DFT results

[DSH] indium gallium aluminum nitride (In3GaAl3N7) [#160], neutral vacancy on the indium sublattice (site 3 of 3), 42-atom simulation cell: calculated maximum gap around the Fermi energy = 0.868 eV, calculated E_gap (HOMO-LUMO) = 0.868 eV, total spin moment ms of the cell = 3 μ_B, highest spin moment of any atom = 0.650 μ_B
[PBEsol] intermetallic CrRu2Zn [#123]: density of states N(E) averaged over approximately EF ± 0.4 eV = 0.878 states/eV per atom
[HSE06] TlIO4 [I41/a], (001) surface, 12.6 Å film: ionization potential = 8.32 eV
[r2SCAN] niobium sulfide (Nb5S2) [#139], (110) surface, film 9.5 angstroms in thickness: density of states N(E) averaged over approximately EF ± 0.2 eV = 0.688 states/eV per atom
[BEEF-vdW] WSi5C6 [P2], B substituting for C (next to 3 Si and 1 W), 1 in 12: density of states N(E) averaged over approximately EF ± 0.4 eV = 0.356 states/eV per atom
[r2SCAN+D3(BJ)] niobium tungsten molybdenum selenide (NbWMoSe6) [#8], two-dimensional crystal, 2-layer-thick film: cleavage energy = 0.52 J m⁻²
[r2SCAN] nickel tungsten oxide (NiWO4) [#13], (110) surface, film 3.5 angstroms in thickness (remark: not the ground state; doubtful: this method may have relaxed the cell to another structure than the given one): EA = 5.58 eV
[r2SCAN+rVV10] intermetallic V2CuGa [#11], (010) surface, film 6.2 angstroms in thickness: workfunction = 4.06 eV
[HSE06] scandium cobalt germanide (ScCoGe), (10-10) surface slab, thickness ≈ 11 Å, indices referred to the ordered cell: workfunction = 3.53 eV
[PBEsol] intermetallic LaPt4Ag [#216], substitutional copper on the platinum site, sublattice concentration 1/16: density of states N(E) averaged over approximately EF ± 0.4 eV = 0.578 states/eV per atom
[r2SCAN+SOC] intermetallic Y2PtCu4Ga3 [#115]: density of states N(E) averaged over approximately EF ± 0.4 eV = 0.492 states/eV per atom
[LDA] scheelite-type ScVO4 [I41/a], (001) surface, 5.3 Å film: EA = 5.19 eV
[r2SCAN] A15 Fe [#223], (001) surface, film 5.0 angstroms in thickness: surface energy γ = 2.42 J m⁻²; vs expt.: Fe (phase not stated): mean surface energy 1.95 J/m² (crystal-vapor)
[HSE06] Ag2MnAlS4 [I-4], neutral Ag vacancy (site 1 of 2), 32-atom cell: spin polarization near EF = 97.29 %, total spin moment ms of the cell = 15 μ_B, highest spin moment of any atom = 4.248 μ_B
[HISS] Au2SeCl2 [#2]: me* = 0.57 m_e
[optB88-vdW] ordered In0.25Ga0.75Se [#221]: incompressibility = 54 GPa
[HSE06] uranium rhenium oxide (U3ReO12) [#229]: magnetization M = 0.06 μB per atom
[MS1] magnesium hafnium arsenide (MgHfAs2) [#166], (11-20) surface, film 11.4 angstroms in thickness (remark: doubtful: it includes the strain energy of another functional's geometry): surface energy γ = 1.02 J m⁻²
[r2SCAN] copper nitride (Cu3N) [#221], substitutional silver on the copper site, sublattice concentration 1/24: unit-cell parameter a = 3.812 Å, average bond length at the dopant site (2 nearest neighbors) = 2.064 Å, change in average atomic volume = 1.806 %
[r2SCAN] iridium silicide (Ir2Si) [#62], (001) surface, film 11.5 angstroms in thickness: mean NN distance = 2.412 Å, slab thickness between the outermost nuclei = 10.03 Å, shortest interatomic distance = 2.349 Å
[HSEsol] barium osmium indium oxide (Ba2OsInO6) [#225], neutral vacancy on the oxygen sublattice, 40-atom simulation cell (remark: not the ground state): calculated maximum gap around the Fermi energy = 1.604 eV, calculated E_gap (HOMO-LUMO) = 1.604 eV, total spin moment ms of the cell = 12 μ_B, highest spin moment of any atom = 1.637 μ_B
[r2SCAN] intermetallic Nb5AlSn2 [#140]: unit-cell parameter a = 10.69 Å, lattice parameter c = 5.173 Å, density = 8.194 g/cm^3, mean NN distance = 2.739 Å, shortest interatomic distance = 2.586 Å; vs expt.: a = 10.638, c = 5.225 Å (tetragonal W5Si3-type, 300 K, powder XRD)
[r2SCAN] CuAl5 [P-6m2], neutral Al vacancy (site 3 of 3), 24-atom cell, Cu-rich: formation energy = 0.70 eV
[LDA] Cd6ZnS2Se5 [#160], neutral vacancy on the cadmium sublattice (site 1 of 6), 42-atom simulation cell (remark: doubtful): total spin moment ms of the cell = 0.439 μ_B, highest spin moment of any atom = 0.085 μ_B
[r2SCAN+D3(BJ)] As8Se3 [R-3m], P substituting for Se (6-fold site), 1 in 12: energy of substitution = 0.39 eV
[r2SCAN] intermetallic LaYIrGa [#38], (010) surface, film 8.3 angstroms in thickness: mean NN distance = 2.679 Å, slab thickness between the outermost nuclei = 6.559 Å, shortest interatomic distance = 2.521 Å
[PBEsol] Al8C2S5O3 [P1] (remark: doubtful: the cell and its end members may not have kept one structure): enthalpy of mixing ΔH_mix from the Cmc21 end members Al4CO4 and Al4CS4 = 62.30 meV per atom
[PBEsol] MoGeSi [P4/mmm]: volume per atom = 14.1 Å^3/atom
[r2SCAN] Y2Pt8P [Cm], neutral Y-on-Pt antisite (site 2 of 5), 33-atom cell: density of states N(E) averaged over approximately EF ± 0.4 eV = 0.469 states/eV per atom
[r2SCAN] Mg3La3Au2In [P-62m], (10-10) surface, 13.1 Å film: mean NN distance = 2.949 Å, slab thickness between the outermost nuclei = 12.07 Å, shortest interatomic distance = 2.763 Å
[PET-OMat-S (machine-learned potential)] tungsten titanium vanadium silicide (W2Ti3V3Si8) [#25], substitutional zirconium on the tungsten site (next to 6 Si, 2 Ti and 4 W), sublattice concentration 1/4: energy of substitution = -0.38 eV
[MACE-MPA-0 (machine-learned potential)] cesium ytterbium chloride (Cs2YbCl4) [#139]: volume per atom = 36.8 Å^3/atom